Simulation summary

When LaScO3 (space group P-3m1) (on the lattice of LaYO3) is calculated with PBE, the computed VBM–CBM gap is 3.0 eV. Measurements on unstrained LaScO3 (Pnma) find a band gap of 6.0 eV (onset of optical conductivity).
When 2H β-gallium(II) selenide is calculated with r²SCAN, the computed direct band gap is 1.361 eV. When it is measured, the smallest direct gap is 1.97 eV (powder, diffuse reflectance).